Simulation summary

Ni₂Ir₃Mo₅ (space group Cm, #8) (at p = 10 GPa) was studied in BLYP, where its DOS near E_F (about ±0.2 eV) equals 0.872 states/eV per atom.
Within r²SCAN, LaRu2Zn2C (space group P4/mmm) is found to have an elastic tensor component C33 of 230.5 GPa, an elastic tensor component C44 of 74.31 GPa, a Poisson's ratio ν_H in the Hill approximation of 0.257, a longitudinal sound velocity v_l (polycrystalline) of 5.726 km s⁻¹, a polycrystalline transverse sound velocity of 3.276 km s⁻¹ and a Debye temperature derived from elastic moduli of 431.9 K.
CdZnSeTe (space group Pmm2) was studied in r²SCAN, where its Debye temperature derived from elastic moduli equals 205.6 K.
Within r²SCAN, CdPbSe₂ (space group I4̄2d, #122) is found to have a formation energy of -0.57 eV atom⁻¹.
Within GGA-PBEsol, HgMg₃Se₂Te₂ (space group Amm2, #38) is found to have a conduction-band effective mass of 0.10 m₀.
Within MACE-MPA-0 (machine-learned potential), Pb4SnS3Se2 (space group I4/mmm) (+3.6% biaxial strain in the (110) plane, other dimensions held) is found to have an E(ε) − E(0) of 22.52 meV atom⁻¹ and an average in-plane stress (tensile positive) of 2.938 GPa.
Within HSE, In₂Al₃As₂Sb₃ (space group Cm, #8) is found to have a computed lowest direct band-gap energy E_dir of 1.278 eV.
Within TPSS, TaSrNO₂ (space group Pmc2₁, #26) (under uniaxial strain of +2% in the [010] direction) is found to have an E_onset (α = 10 μm⁻¹) of 2.767 eV, a reflectance R at λ = 589 nm of 22.11 %, a refractive index n (λ = 589 nm) of 2.741, an extinction coefficient at 589 nm of 0.284, a refractive index n (λ = 193 nm) of 1.707 and an extinction coefficient at 193 nm of 1.159.
Within PET-OMAD-S (machine-learned potential), ordered Ta₀.₅Nb₀.₅C (space group P6̄m2, #187) (at p = 20 GPa) is found to have a lowest optical-branch frequency at the BZ center (negative for an imaginary mode) of 170.2 cm⁻¹.
Within r²SCAN, GaFe₃C₂ (space group P6₃/mmc, #194) is found to have a polycrystalline transverse sound velocity of 2.959 km s⁻¹ and a Debye temperature derived from elastic moduli of 462.2 K.
When unstrained InSe (P-6m2) is measured, the band gap is 1.31 eV (4 K, near-band-edge photoluminescence peak). ε-indium monoselenide (under uniaxial strain of +3.6% in the [112̄0] direction, other dimensions fixed) was studied in evGW0@r²SCAN, where its computed lowest direct band-gap energy E_dir equals 1.135 eV.
In₅Ag₈Ni (space group Amm2, #38) was studied in r²SCAN, where its formation energy equals 0.00 eV atom⁻¹.
Ag₃NiBa₂Si₂ (space group P3m1, #156) was studied in MACE-MPA-0 (machine-learned potential) (remark: without LO-TO splitting), where its highest-frequency Γ mode without LO–TO splitting equals 238 cm⁻¹.
InRu₂Nb (space group Fm3̄m, #225) was studied in PET-OMat-S (machine-learned potential), where its average volume per atom equals 16.3 Å³ per atom.
Within TASK, C₆H₄BrNO (space group P2₁, #4) (at p = 8 GPa) is found to have a computed band gap of 1.15 eV.
Within r²SCAN, AlCo₂Ta₂ (space group P4/mbm, #127) is found to have a formation energy of -0.23 eV atom⁻¹.
Al₅InAs₃P₃ (space group P3m1, #156) (under uniaxial strain of -0.75% in the [112̄0] direction) was studied in HSE (remark: doubtful), where its conduction-band effective mass equals 0.32 m₀.
Within GGA-PBEsol, CuV₃Sc₂ (space group R3̄m, #166) is found to have a DOS near E_F (about ±0.2 eV) of 1.153 states/eV per atom.
Within GGA-PBEsol, Zn₂NiCa₂ (space group Immm, #71) is found to have a DOS near E_F (about ±0.2 eV) of 0.667 states/eV per atom.
Within HSE, MoRePAs₃ (space group Cm, #8) is found to have a formation energy of -0.23 eV atom⁻¹.
H₄PbNCl₃ (space group R3, #146) was studied in SCAN+rVV10, where its formation energy equals -0.89 eV atom⁻¹.
Within r²SCAN+rVV10, ordered WSe₀.₂₅Te₁.₇₅ (space group Pm, #6) (remark: doubtful) is found to have an orientationally averaged effective hole mass (harmonic average) of 1.250 m₀.
Within GGA-PBEsol, Zn₂Ir₂TiScMg₂ (space group P4̄m2, #115) (remark: without LO-TO splitting) is found to have a highest-frequency Γ mode without LO–TO splitting of 326 cm⁻¹.
Within DFT-LDA, PbSc₃O (space group Pm3̄m, #221) is found to have a DOS near E_F (about ±0.2 eV) of 0.959 states/eV per atom.
C40 TiSi2 (space group P6222) (+0.5% uniaxial strain along [1-100]) was studied in r²SCAN, where its mean lateral strain ε_lat equals -0.056 %.
Within MS2, Ge₆Se₅Te (space group C2/m, #12) is found to have an average volume per atom of 22.4 Å³ per atom.
Within r²SCAN+D3(BJ), SnPt3S8 (space group P-3m1) is found to have a density of 6.781 g/cm^3, an average nearest-neighbour interatomic distance of 2.430 Å, a unit-cell parameter a of 3.575 Å, a c-axis lattice parameter of 21.25 Å and an average S-site bond length (3 nearest neighbors) of 2.431 Å.
CuHfF₆ (space group P3̄, #147) was studied in r²SCAN, where its net spin moment equals 0.12 μB/atom.
Within r²SCAN, RuLaGeSi (space group P2₁/m, #11) is found to have a unit-cell parameter a of 4.521 Å, a b-axis lattice constant of 4.194 Å, a c-axis lattice parameter of 8.522 Å, a density of 7.176 g/cm^3, an average nearest-neighbour interatomic distance of 2.574 Å and a β (conventional cell) of 102.6 deg.
Within GW (G₀W₀@HSE06), Ga₂InTeSe₂ (space group P3m1, #156) is found to have a computed lowest direct band-gap energy E_dir of 1.247 eV.
In experiments on unstrained Au (Fm-3m), the volume is 16.88 Å³/atom (293 K, diffraction). Within PET-OMat-S (machine-learned potential), face-centered cubic gold (under uniaxial strain of +2.4% in the [110] direction) is found to have an average volume per atom of 17.9 Å³ per atom.
Within GGA-PBEsol, YAsTe (space group Pnma, #62) ([001]–[100] shear strain: +4.5%) is found to have a reflectance R at λ = 589 nm of 36.95 %, a refractive index n (λ = 193 nm) of 1.337 and an extinction coefficient at 193 nm of 2.283.